Calculated properties

With BEEF-vdW, we obtain for Co2CaSiP [#107] a density of states N(E) averaged over approximately EF ± 0.2 eV of 0.683 states/eV per atom. Calculations on PdTi5 [#65] (+3% uniaxial deformation along [100]) with HSE06 hybrid DFT yield a calculated band gap of 0.00 eV. Calculations on CuNa4RbO2Se [#123] with MACE-MPA-0 (machine-learned potential) (remark: without LO-TO splitting) yield a maximum zone-center phonon frequency (no LO-TO splitting) of 631 1/cm. Calculations on SnTlScBr6 [#149] (+0.75% uniaxial deformation along [1-100]) with SevenNet-l3i5 (machine-learned potential) yield a strain-induced change in total energy of 0.056 meV per atom and a uniaxial normal stress (compression negative) of 0.061 GPa. Calculations on Cu4SiGeSe6 [#8] with r2SCAN meta-GGA yield an average volume per atom of 21.2 A^3/atom. With MACE-MPA-0 (machine-learned potential), we obtain for ZnPtHfMg [#216] an average volume per atom of 17.3 A^3/atom. With TPSS, we obtain for YScOSe2 [P4/nmm] a density of states N(E) averaged over approximately EF ± 0.2 eV of 0.187 states/eV per atom. Calculations on GaInCr2O8 [#44] with DFT (PBEsol) yield a wavenumber of the lowest-lying optical phonon at the Brillouin zone centre (negative if imaginary) of -207.5 1/cm. Calculations on FeGeF6 [#148] with DFT (PBEsol) yield a bulk modulus B of 29 GPa. With r2SCAN meta-GGA, we obtain for Cu2MgSiSTe3 [#8] an average volume per atom of 25.2 A^3/atom. Calculations on Ga3InTe2Se2 [#160] (under biaxial strain of -0.5% in the (0001) plane) with PBEsol+D3(BJ) yield a calculated lowest direct band-gap energy E_dir of 0.160 eV. Calculations on Cd4MgTe5 [R-3m] with r2SCAN meta-GGA yield a ρ_calc of 6.636 g/cc, a mean nearest-neighbour (NN) spacing of 3.023 Å, an a of 4.280 Å, a length of lattice vector c of 52.62 Å and a ⟨dNN⟩ (Cd site, 6-fold coordination) of 3.040 Å. With rVV10, we obtain for HfCl2 [#160] a largest normal-mode wavenumber at the simulation cell's Brillouin-zone center of 296.7 1/cm. With PBEsol on HSE06 bands+SOC, we obtain for InAlN2 [I-42d] (-0.5% uniaxial strain along [001]) an isotropic average of the electron mobility at T = 300 K of 695.0 cm2/V·s, a μe along the stress axis at 300 K of 626.7 cm2/V·s, an electron mobility μe at 300 K averaged over directions normal to the stress axis of 729.1 cm2/V·s, an orientation-averaged mobility of holes at 300 K of 43.27 cm2/V·s, a longitudinal hole mobility μh (along the stress, T = 300 K) of 61.72 cm2/V·s and a μp (⊥ stress, avg., 300 K) of 34.04 cm2/V·s. With AFQMC, we obtain for zinc-blende AlN a bulk modulus B of 202 GPa. Experimentally, AlN (wurtzite, P63mc) has a bulk modulus of 208 GPa (powder, high-pressure XRD). Calculations on AuCo2MnN [#123] with r2SCAN+rVV10 yield an average volume per atom of 11.5 A^3/atom. Calculations on RuMgO4Cl [#12] with DFT (PBEsol) yield an average volume per atom of 17.6 A^3/atom. Calculations on beta-cristobalite SiO2 [#122] (under biaxial strain of +3% in the (100) plane) with Tersoff (force field) yield an average volume per atom of 16.5 A^3/atom. Experimentally, unstrained SiO2 (P3121) has a volume of 12.58 Å³/atom (diffraction). Calculations on Cs2SN2 [#166] with r2SCAN meta-GGA yield a ρ_calc of 3.722 g/cc, a mean nearest-neighbour (NN) spacing of 2.454 Å, an a of 5.804 Å, a length of lattice vector c of 14.95 Å and a ⟨dNN⟩ (S site, 14-fold coordination) of 3.724 Å. With PET-OMAD-S (machine-learned potential), we obtain for RbBr2 [#139] a formation enthalpy of -1.33 eV atom⁻¹. With optB88-vdW, we obtain for In4BNP4 [R3m] (on the lattice of Ga4BNP4) a calculated band gap of 0.00 eV. With LAK, we obtain for AlTi3C [#221] an average volume per atom of 14.8 A^3/atom. With HSE06 hybrid DFT, we obtain for chalcopyrite GaCuTe2 (uniaxially strained by +3% along [110], zero transverse strain) a wavenumber of the lowest-lying optical phonon at the Brillouin zone centre (negative if imaginary) of 58.30 1/cm. With PBEsol+DMFT, we obtain for NiLaO3 [#74] (+2.25% shear deformation between [010] and [001]) a largest long-lived d-shell local moment in the paramagnetic state of 0.562 μB, a largest instantaneous d-electron local moment of 1.346 μB and a quasiparticle mass renormalisation of 2.622.